Simulation summary

Compound	Space group	Case	Functional	Result	expt.
TbIrSi	Pnma	-	DFT (r2SCAN)	E$_{form}$ -1.14 eV/atom	-
chalcopyrite MgSiAs$_{2}$	-	-	r²SCAN+rVV10	mass density 3.62 g cm⁻³; decomposition energy (negative if stable) -21 meV per atom; E$_{coh}$ 3.60 eV/atom	-
trigonal CaMg$_{2}$As$_{2}$	P$\bar{3}$m1, #164	-	DFT (r2SCAN)	volume 23.3 Å³ per atom	volume = 23.26 Å³/atom (diffraction)
hexagonal DyPdIn	P$\bar{6}$2m, #189	-	DFT (r2SCAN)	mass density 9.84 g cm⁻³; decomposition energy (negative if stable) -38 meV per atom; DOS at E$_{F}$ 0.78 per eV per atom	-
half-Heusler TiRhSb	-	-	DFT (r2SCAN)	structural energy difference, ZrBeSi prototype minus this structure 319 meV per atom	-
FeWO4Cl	P4/nmm	-	HSE06+D3	magnetic moment per atom 0.00 Bohr magnetons per atom	-
tetragonal Ca$_{4}$YSe$_{5}$	I4/mmm, #139	-	the RPA on formation and cohesion (on r²SCAN's orbitals)	RPA-calculated E$_{form}$ -2.21 eV/atom; E$_{coh}$ (RPA) 4.44 eV/atom	-
monoclinic Be$_{3}$(PO$_{4}$)$_{2}$·2H$_{2}$O	C2/c, #15	-	r²SCAN+rVV10	calculated bandgap 6.71 eV	-
SrMg(CO3)2	R-3	-	DFT (r2SCAN)	mass density 3.36 g cm⁻³; decomposition energy (negative if stable) 10 meV per atom; E$_{coh}$ 5.91 eV/atom	-
NbRuB3	Cmcm	-	the RPA on formation and cohesion (on r²SCAN's orbitals)	E$_{coh}$ (RPA) 6.63 eV/atom; RPA-calculated E$_{form}$ -0.57 eV/atom	-
ThCoGa4	Cmcm	-	DFT (r2SCAN)	bulk elastic modulus 109 GPa	-
triclinic Na$_{6}$Zn(SO$_{4}$)$_{4}$·2H$_{2}$O	P$\bar{1}$, #2	(01$\bar{1}$) face	r²SCAN+rVV10	surface energy per unit area 0.33 J m⁻²	-
FeAlO3	R-3	-	r²SCAN+U	magnetic moment per atom 0.00 Bohr magnetons per atom	FeAlO3 (orthorhombic, Pna21): saturation moment per atom = 0.08 μB (powder, approximate, spontaneous magnetization per Fe)
Ti3Nb2C4	C2/m	-	DFT (r2SCAN)	volume 11.7 Å³ per atom	-
PrEuTe2	R-3m	-	r²SCAN+rVV10	mass density 6.87 g cm⁻³; decomposition energy (negative if stable) -2 meV per atom; DOS at E$_{F}$ 0.45 per eV per atom	-
tetragonal Al$_{2}$BiP	I$\bar{4}$2d, #122	(112) face	r²SCAN+rVV10	surface energy per unit area 0.90 J m⁻²	-